Formula	Symmetry	System	Method	Result	expt.
monoclinic Ba₂MgS₂Se₂Sr	P2/m, no. 10	superlattice with 2/2 periodicity	HSE06 hybrid DFT	mh* (harmonic average over directions) 0.571 m_e	-
hexagonal ScInTe₂ (scandium indium telluride)	P6̄m2, no. 187	superlattice with 4/4 periodicity	optPBE-vdW	DOS near EF (about ±0.4 eV) 0.452 states/eV per atom	-
orthorhombic intermetallic Ta₅V₅Cu₂	Pmmm, no. 47	superlattice with 1/1 periodicity	r2SCAN meta-GGA	DOS near EF (about ±0.4 eV) 1.183 states/eV per atom	-
ZrCl2Br2	P2/c	-	HSE06+D3	unit-cell edge length a 6.527 Å; length of lattice vector c 6.285 Å; density 3.292 g/cc; average nearest-neighbor distance ⟨dNN⟩ 2.479 Å; β (conventional cell) 104.1 deg; mean interatomic distance between zirconium and its 6 nearest neighbouring atoms 2.544 Å	-
trigonal FeCoRuGe (iron cobalt ruthenium germanide)	P3m1, no. 156	superlattice with 3/3 periodicity	r2SCAN meta-GGA	density 9.590 g/cc; average nearest-neighbor distance ⟨dNN⟩ 2.476 Å; unit-cell edge length a 4.131 Å; length of lattice vector c 10.14 Å; mean interatomic distance between cobalt and its 8 nearest neighbouring atoms 2.508 Å; mean interatomic distance between ruthenium and its 8 nearest neighbouring atoms 2.555 Å	-
AgGaSe2	P-4m2	-	DFT-LDA	atomic volume 24 Å³/atom	AgGaSe2 (I-42d): volume 24.26 Å³/atom (diffraction)
tetragonal intermetallic AgAu₂InBi₂	P4̄m2, no. 115	-	PBEsol+D3	atomic volume 24 Å³/atom	-
monoclinic SSe₂TeZr₈	P2/m, no. 10	superlattice with 2/2 periodicity	HSE06 hybrid DFT	enthalpy of formation -1.0 eV per atom	-
Mn6CoNi	P-6m2	1 + 1 superlattice	DFT (PBEsol)	atomic volume 10 Å³/atom	-
CoIrNiPtCu6	Pm	1 + 1 superlattice	PET-OMat-S (machine-learned potential)	enthalpy of formation 0.0 eV per atom	-
hexagonal tungsten mononitride	P6̄m2, no. 187	-	HSE06 hybrid DFT	DOS near EF (about ±0.4 eV) 0.428 states/eV per atom	-
Hf4Au2AlIn	P4/mmm	1 + 1 superlattice	rVV10	DOS near EF (about ±0.4 eV) 0.839 states/eV per atom	-